Calculated properties

- Hf2Ga3 (Cmcm), +1.5% uniaxial strain along [010]: PET-OMat-S (machine-learned potential) volume 18.0 Å³ per atom [measured: unstrained Hf2Ga3 (Fdd2): volume 17.53 Å³/atom (diffraction)]
- Sc2BiSbO8 (Cmmm): r2SCAN volume 12.4 Å³ per atom